Within r²SCAN+U, ζ-divanadium pentoxide is found to have a computed bandgap of 1.86 eV. When V2O5 (orthorhombic layered (Pmmn)) is measured, the optical gap is 2.3 eV (single crystal, 300 K, transmission EELS).